DFT results

crystal; symmetry; system; lab value; theory; remark; result
LiAgSb; F-43m; -; -; r2SCAN; -; "density 5.85 g/cm³; cohesive energy 2.57 eV/atom; states at Fermi level 0.465 per eV per atom"
Na5H(OH)4; Cc; -; -; PBEsol; -; density 2.10 g/cm³
sodium lanthanum sulfide (NaLaS2); Fd-3m; -; -; r2SCAN; -; formation energy -2.13 eV per atom
cubic CsSnBr3; Pm-3m; -; -; HSE06; -; calculated band gap 0.70 eV
DyZnSn; P63/mmc; -; -; a learned potential, Reuss's bound at 300 K, on a structure that the potential relaxed and DFT didn't; -; Reuss bulk modulus at 300 K by a learned potential 67.8 GPa
KBiF4; R-3m; -; -; PBEsol; -; formation energy -2.58 eV per atom
Au2SnSb3; R-3; -; -; r2SCAN+rVV10; -; "width of the hyperbolic range of photon energy 0.00 eV; chroma C* 2; lightness L* 84; redness a* 1; yellowness b* -2; least plasma energy over polarisations 3.82 eV"
NaGaBr3; R-3; -; -; r2SCAN; -; volume 31.0 Å³ per atom
Sn3SiS2F6; P31m; -; -; r2SCAN+rVV10; -; calculated Kane energy of the transition across the least direct gap 2.11 eV
YAgS2; Fd-3m; -; -; r2SCAN; -; "electronic permittivity 6.66; lowest optical vibration 11 cm⁻¹; highest vibration at Γ, with the longitudinal shift 307 cm⁻¹; frequency of Ag in step with its own copies 43 cm⁻¹"
Zn2GeS4; I-4; -; -; HSE06; -; formation energy -0.70 eV per atom
NaBaSiP2; Fmmm; -; -; r2SCAN; -; magnetic moment 0.00 μB per atom
Sr2Au3Hg; Cm; -; -; r2SCAN; -; volume 25.5 Å³ per atom
BaPbHf2S6; Pmn21; -; -; r2SCAN+rVV10; -; "density 6.29 g/cm³; energy above competing phases 29 meV/atom; cohesive energy 5.45 eV/atom"
B2S3; P21/c; -; -; r2SCAN+rVV10 with independent particles and HSE06's gap, where absorption reaches 1 per μm; by direct transitions alone, 0.68 eV above the indirect gap; photon energy at which absorption reaches 1 per μm 3.55 eV
calcium chloride (CaCl2); C2/m; -; CaCl2 (Pnnm): formation enthalpy = -795 kJ/mol (standard enthalpy, from Born-Haber cycle data); HSE06; -; formation energy -2.53 eV per atom
Hg3TaOF5; Cm; -; -; r2SCAN, from the optical spectrum; -; plasma energy of the free electrons 2.66 eV
RaPt2; Fd-3m; -; -; r2SCAN; -; volume 22.3 Å³ per atom
TiVB; P-62m; -; -; r2SCAN; -; formation energy -0.54 eV per atom
GaSF; P-6m2; gap: HSE06, wavelength: 589, thickness: 500; -; PBE; -; calculated Kane energy of the transition across the least direct gap 0.40 eV
titanium oxyfluoride (TiOF2); C2/m; -; TiOF2 (cubic, Pm-3m): density = 3.09 g/cm³ (X-ray diffraction); r2SCAN; -; "density 3.29 g/cm³; cohesive energy 5.82 eV/atom"
Pt2AlTaO8; Imm2; -; -; a learned potential, at 300 K with vibrations, on a structure that the potential relaxed and DFT didn't; -; volume at 300 K with vibrations by a learned potential 10.53 Å³ per atom
zirconium nitride iodide (ZrNI); R-3m; -; ZrNI (FeOCl type, Pmmn): density = 5.31 g/cm³ (X-ray density, X-ray powder diffraction); r2SCAN+D4; -; "density 6.02 g/cm³; energy above competing phases 25 meV/atom"
CsRbCu2Se2; Amm2; -; -; r2SCAN+rVV10; -; volume 33.8 Å³ per atom
TiGa2Al; I4/mmm; -; -; r2SCAN; -; "density 5.81 g/cm³; energy above competing phases 48 meV/atom; cohesive energy 3.88 eV/atom; states at Fermi level 0.36 per eV per atom"
KBC4N4; I41/a; gap: G0W0; -; the Bethe-Salpeter equation (on r2SCAN's bands); -; "binding energy of the lowest singlet exciton by the Bethe-Salpeter equation 3.592 eV; separation of the lowest singlet from the first that isn't dark 478 meV; height of the lowest singlet exciton above the lowest triplet 1317.3 meV"
Sn2Sb2Po5; P-3m1; -; -; optB86b-vdW; -; magnetic moment 0.00 μB per atom
LiLaF4; I41/a; -; -; r2SCAN; -; electronic permittivity by r2SCAN 2.32
SmInO3; P63cm; -; -; r2SCAN; -; bulk modulus 153 GPa
Cu2Nb8O21; C2/m; -; band gap = 1.65 eV (powder, UV-vis diffuse reflectance); HSE06; -; calculated band gap 2.12 eV
SrAg4Cd2; I4/mmm; -; -; r2SCAN, Reuss's bound at 300 K; -; Reuss bulk modulus at 300 K by r2SCAN 59.7 GPa
RhPb2; I4/mmm; -; -; a learned potential, which relaxed it where DFT didn't; -; "volume, as a learned potential alone relaxes it 22.29 Å³ per atom; formation energy, as a learned potential alone relaxes it 0.000 eV per atom; energy above rivals, as a learned potential alone relaxes it 100 meV per atom"